Within BLYP, LiPbRhZr (space group No. 216) (remark: without LO-TO splitting) is found to have a highest Γ-point phonon frequency of 321 1/cm. Within DFT-r2SCAN, BaBrHS (space group No. 186) is found to have a calculated energy gap of 4.17 eV. Measurements on Ba2LaO6Ru (P-1) find an ordered moment of 1.96 μB (powder, for Ru, neutron diffraction). Ba2LaO6Ru (space group No. 2) was studied in mBJ (remark: not the ground state), where its maximum spin magnetic moment on a single atom equals 2.121 μ_B. Within WC+SOC, rhombohedral bismuth (space group No. 166) is found to have a N(E) within ~0.2 eV of E_F of 0.106 states/eV per atom. MgCu2Ga (space group P4/mmm) (+3.6% shear strain between [100] and [001]) was studied in r2SCAN-L, where its N(E) within ~0.2 eV of E_F equals 0.276 states/eV per atom, its mean carrier speed at the Fermi energy equals 10.61 10⁵ m/s, its strain energy equals 3.597 meV/atom and its τ_shear equals 2.148 GPa. In experiments on CdO (rocksalt, Fm-3m) at ambient pressure, the highest zone-centre phonon is 262 cm⁻¹ (infrared measurements). CdO (space group F-43m) (at 12 GPa) was studied in DFT-r2SCAN (remark: without LO-TO splitting), where its highest Γ-point phonon frequency equals 408 1/cm. Within AM05, AlV2Zn5 (space group No. 21) is found to have a magnetic moment per atom of 0.53 μB per atom. Within DFT-r2SCAN, Ti2MoRu (space group Fm-3m) is found to have a N(E) within ~0.2 eV of E_F of 0.937 states/eV per atom, a mean carrier speed at the Fermi energy of 4.867 10⁵ m/s, a ħω_p (directional average) of 7.166 eV and a direction-averaged ρλ of 6.059 10⁻¹⁶ Ω m². Ta5V (space group No. 65) was studied in DFT-PBEsol, where its N(E) within ~0.2 eV of E_F equals 1.436 states/eV per atom, its Hill-averaged shear modulus G_H equals 63.91 GPa, its polycrystalline Young's modulus (Hill) equals 173.7 GPa, its ħω_p (directional average) equals 7.468 eV, its direction-averaged ρλ equals 4.770 10⁻¹⁶ Ω m² and its ν_VRH equals 0.359. Within DFT-r2SCAN, cadmium diphosphide (space group No. 98) is found to have an elastic constant C44 of 41.83 GPa, a Γ-point frequency of the computational cell's topmost phonon branch of 445.5 1/cm and a ν_VRH of 0.271. NbRu5 (space group P-62m) was studied in DFT-PBEsol, where its N(E) within ~0.2 eV of E_F equals 0.997 states/eV per atom, its Hill-averaged shear modulus G_H equals 165.1 GPa, its polycrystalline Young's modulus (Hill) equals 419.9 GPa, its elastic constant C11 equals 511.6 GPa, its elastic constant C12 equals 211.4 GPa and its elastic constant C13 equals 179.5 GPa. Al3BaMg (space group No. 119) was studied in AM05, where its N(E) within ~0.2 eV of E_F equals 0.356 states/eV per atom. calcium sulphate (space group No. 141) was studied in DFT-r2SCAN, where its calculated min. direct gap equals 6.806 eV. Within DFT-PBEsol, Br5InK2 (space group No. 5) is found to have a volume of 39.1 Å3/atom. Within HISS+SOC, ordered Mg0.4Cd0.2Hg0.2Zn0.2Te (space group No. 8) is found to have a calculated energy gap of 1.96 eV. Within evGW0@r2SCAN, CsMgSb (space group No. 129) is found to have a calculated min. direct gap of 1.813 eV. Zr3Cu2 (space group I4/mmm) was studied in DFT (LDA), where its N(E) within ~0.2 eV of E_F equals 0.787 states/eV per atom. Within DFT-PBEsol, OY4 (space group No. 221) is found to have a B_0 of 66 GPa. Within DFT-HSE06, ordered CoPt4Zn0.5Cd0.5 (space group No. 139) (at 15 GPa) is found to have a N(E) within ~0.4 eV of E_F of 0.345 states/eV per atom, a spin polarization P close to the Fermi level of -4.22 % and a maximum spin magnetic moment on a single atom of 2.387 μ_B. Within DFT (LDA), N2TaZr (space group No. 189) is found to have a N(E) within ~0.4 eV of E_F of 0.483 states/eV per atom. Within DFT (LDA), NTa2Ti (space group No. 129) (on the lattice of TiV2N) is found to have a N(E) within ~0.2 eV of E_F of 0.523 states/eV per atom. Within DFT-HSE06, HgSe3Zn2 (space group No. 9) is found to have a heat of formation of -0.68 eV per atom. Within SG4, CaP2PdRh (space group No. 119) is found to have a volume of 15.6 Å3/atom. Al3AsNP (space group No. 156) (at 8 GPa) was studied in r2SCAN0, where its volume equals 16.2 Å3/atom.